First-principles data

[DFT (r2SCAN)] ScSi2 (Cmcm): atomic volume = 17 Å³ per atom [experiment: ScSi2 (P6/mmm): volume 14.97 Å³/atom (diffraction)]
[DFT (r2SCAN)] Ti₄Ta₂Sn₃C₄ (No. 194): mass density = 8.52 g/cm³, formation energy with respect to competing phases = 23 meV/atom, energy of cohesion = 6.48 eV atom⁻¹, N(E_F) = 0.35 per eV per atom
[hybrid DFT (HSE06)] Mg₄Ni₃O₈ (No. 65): largest atom-resolved magnetic moment = 1.65 μB, magnetisation μ_0M = 0.00 T, lowest energy among non-FM spin configurations, referenced to FM = -89 meV per magnetic atom
[HSE06 with spin-orbit coupling] BaSnAs₂ (No. 140): minimum direct gap minus fundamental gap from HSE06 with spin-orbit coupling = 1.12 eV, SOC-induced band gap narrowing (HSE06) = 0.15 eV
[DFT (r2SCAN)] In6Al29P36H3 (P3m1): mass density = 2.79 g/cm³, formation energy with respect to competing phases = 26 meV/atom, energy of cohesion = 3.97 eV atom⁻¹
[DFT (r2SCAN)] CaBi₇Cu₇TcO₈Se₈ (No. 6): net magnetic moment μ = 0.0 μB/atom
[vdW-DF3-opt2] Ga(OH)₂F (No. 2): atomic volume = 8 Å³ per atom
[r2SCAN, without spin-orbit coupling, averaged at 300 K, over all directions] ZrGeO₄ (No. 88): ⟨m_h*⟩ = 3.29 m_0
[the study of doping limits (r2SCAN+rVV10, against HSE06's band edges)] Cu₂MgI₄ (No. 164): depth of the n-type pinning level below the bottom of the conduction band = 2.10 eV
[DFT (r2SCAN)] MoSn₁₅Ge₁₆Si₃₁N (No. 1): shear elastic modulus = 49 GPa, Young's modulus (Y) = 119 GPa
[DFT (r2SCAN)] Mg₂Be₄GaAl₃N₈ (No. 164): mass density = 3.58 g/cm³, formation energy with respect to competing phases = 91 meV/atom, energy of cohesion = 5.12 eV atom⁻¹
[DFT-PBEsol] NaNbO3 (R3c): E_form = -2.6 eV atom⁻¹ [experiment: NaNbO3 (rhombic, Pbcm): formation enthalpy -1325 kJ/mol (298 K)]
[r2SCAN+D4] GeSi₄As (No. 166): atomic volume = 21 Å³ per atom
[hybrid DFT (HSE06)] Cu₂CdSiSe₂S₂ (No. 5): calculated direct band gap = 1.90 eV, calculated E_g (with SOC) = 1.88 eV
[hybrid DFT (HSE06)] Zn₂Sn₂SbP₃ (No. 5): calculated energy band gap = 1.1 eV
[DFT (r2SCAN)] Fe3Ga2Te2 (R-3m), no spin: mass density = 7.70 g/cm³, energy of cohesion = 3.20 eV atom⁻¹, N(E_F) = 0.897 per eV per atom